{"formula": "iron", "sg": "Fm-3m, No. 225", "xc": "r2SCAN meta-GGA", "remark": "doubtful", "mean density of states in a window of roughly ±0.2 eV centred on EF [states/eV per atom]": 1.542, "⟨vF⟩ [10⁵ m/s]": 3.890}
{"formula": "GaCoK2F7", "sg": "Imma, No. 74", "xc": "r2SCAN meta-GGA", "net magnetization [Bohr magnetons per atom]": 0.3}
{"formula": "V4CN3", "sg": "Cmmm, No. 65", "case": "on the lattice of Nb4CN3", "xc": "DFT (PBEsol)", "net magnetization [Bohr magnetons per atom]": 0.0}
{"formula": "NaRb2SbI6", "sg": "P4/mmm, No. 123", "case": "on the lattice of Rb2AgSbI6", "xc": "DFT (PBEsol)", "mean NN distance [angstrom]": 3.092, "average Na-site bond length (6 nearest neighbors) [angstrom]": 2.996}
{"formula": "Cd3SnS4", "sg": "Cmmm, No. 65", "xc": "SCAN", "mean density of states in a window of roughly ±0.2 eV centred on EF [states/eV per atom]": 0.114}
{"formula": "Cu3AgPt", "sg": "R3m, No. 160", "xc": "PW91", "mean density of states in a window of roughly ±0.2 eV centred on EF [states/eV per atom]": 0.335}
{"formula": "Au3AgO2", "sg": "R-3m, No. 166", "xc": "HSE06+D3(BJ)", "theoretical VBM–CBM gap [eV]": 1.8}
{"formula": "TiSiC2", "sg": "R3m, No. 160", "xc": "PET-OMat-S (machine-learned potential)", "stiffness matrix element C44 [GPa]": 30.06, "VRH Poisson's ratio": 0.329}
{"formula": "α-silicon nitride", "xc": "PBE+D4", "theoretical lowest direct band-gap energy E_dir [eV]": 4.894, "expt.": "optical gap = 5.6 eV (powder, diffuse reflectance edge)"}
{"formula": "SnCsBrI2 perovskite", "sg": "P4/mmm, No. 123", "case": "-1.5% biaxial strain in the (001) plane", "xc": "PET-OMAD-S (machine-learned potential)", "cell volume per atom [Å³ per atom]": 42}
{"formula": "VTaN2", "sg": "P-3m1, No. 164", "xc": "MACE-MPA-0 (machine-learned potential)", "remark": "without LO-TO splitting", "ω_max(Γ) [cm-1]": 431}
{"formula": "NiMnCoFe", "sg": "Pmmm, No. 47", "case": "+2% uniaxial strain along [100]", "xc": "DFT (PBEsol)", "net magnetization [Bohr magnetons per atom]": 1.1, "expt.": "unstrained NiMnCoFe (fcc, Fm-3m): saturation moment per atom = 0.19 μB (as-cast, not at 0 K)"}
{"formula": "GaAuSe2", "sg": "P3m1, No. 156", "xc": "DFT (PBEsol)", "cell volume per atom [Å³ per atom]": 25}
{"formula": "BiInCuAu2", "sg": "P3m1, No. 156", "xc": "r2SCAN meta-GGA", "mean density of states in a window of roughly ±0.2 eV centred on EF [states/eV per atom]": 0.352}
{"formula": "MnNi3GeO7", "sg": "P63, No. 173", "xc": "PBE+U", "cell volume per atom [Å³ per atom]": 11}
{"formula": "SrEuSiS4", "sg": "P21/m, No. 11", "xc": "PBE+U", "net magnetization [Bohr magnetons per atom]": 1.0}
{"formula": "Mo2Sr3O9", "sg": "R-3c, No. 167", "case": "at 1.5 GPa", "xc": "DFT-LDA", "theoretical lowest direct band-gap energy E_dir [eV]": 2.758}
{"formula": "Ta4VC5", "sg": "R-3m", "xc": "SevenNet-l3i5 (machine-learned potential)", "lowest Γ-point phonon frequency excluding acoustic modes (imaginary reported as negative) [cm-1]": 77.36}
{"formula": "SnSiC2", "sg": "P3m1, No. 156", "case": "P3m1 order with 38% unlike pairs", "xc": "HSE06 hybrid DFT", "theoretical VBM–CBM gap [eV]": 2.0}
{"formula": "Sc3BSn", "sg": "Pm-3m, No. 221", "case": "-2% uniaxial strain along [111]", "xc": "PET-OMat-S (machine-learned potential)", "cell volume per atom [Å³ per atom]": 20, "expt.": "unstrained Sc3BSn (Pm-3m): volume = 19.10 Å³/atom (diffraction)"}
{"formula": "4H-silicon carbide", "case": "-1.6% uniaxial strain along [0001]", "xc": "HSE06 hybrid DFT", "theoretical lowest direct band-gap energy E_dir [eV]": 4.574, "expt.": "unstrained SiC (cubic, F-43m): smallest direct gap = 6.0 eV (300 K)"}
{"formula": "titanium(III) oxyfluoride", "sg": "R-3m, No. 166", "case": "-1% biaxial strain in the (0001) plane", "xc": "SCAN", "theoretical VBM–CBM gap [eV]": 0.0}
{"formula": "rock salt lead telluride", "case": "+1.5% uniaxial strain along [001]", "xc": "PW91", "theoretical VBM–CBM gap [eV]": 0.8, "expt.": "unstrained PbTe (Fm-3m): band gap = 0.32 eV (298 K)"}
{"formula": "Sb2SSeTe", "sg": "R3m, No. 160", "case": "-2.25% biaxial strain in the (0001) plane", "xc": "PBE+D3(BJ)", "ΔE vs. the undeformed cell [meV per atom]": 8.300, "half-trace of the in-plane stress tensor (compression negative) [GPa]": -2.226}
{"formula": "RbLaS2", "sg": "R-3m", "case": "+2% biaxial strain in the (0001) plane", "xc": "DFT (PBE)", "remark": "without LO-TO splitting", "ω_max(Γ) [cm-1]": 225}
{"formula": "ZnSiSe3", "sg": "Cm, No. 8", "case": "at 0.5 GPa", "xc": "rVV10", "remark": "doubtful", "electron effective mass m* [m_e]": 1.03}
{"formula": "GaAlN2", "sg": "R3m", "xc": "HSE06@PBE", "theoretical VBM–CBM gap [eV]": 3.8}
{"formula": "LiKTe2", "sg": "P63/mmc, No. 194", "xc": "DFT (PBEsol)", "remark": "without LO-TO splitting", "ω_max(Γ) [cm-1]": 196}
{"formula": "Ge2SiN4", "sg": "Cc, No. 9", "xc": "PBE0@PBE", "theoretical lowest direct band-gap energy E_dir [eV]": 4.801}
{"formula": "GeSiO4", "sg": "Cmmm, No. 65", "xc": "PW91", "hole effective mass mh* harmonically averaged over directions [m_e]": 1.302}
{"formula": "SnSTe", "sg": "P21/m", "case": "+3% biaxial strain in the (010) plane", "xc": "PBE+D3(BJ)", "mean density of states in a window of roughly ±0.2 eV centred on EF [states/eV per atom]": 0.267, "ΔE vs. the undeformed cell [meV per atom]": 7.836, "half-trace of the in-plane stress tensor (compression negative) [GPa]": 1.585}
{"formula": "Mg2Pb", "sg": "Fm-3m", "case": "at 1.5 GPa", "xc": "HSE06+D3(BJ)", "theoretical lowest direct band-gap energy E_dir [eV]": 0.896}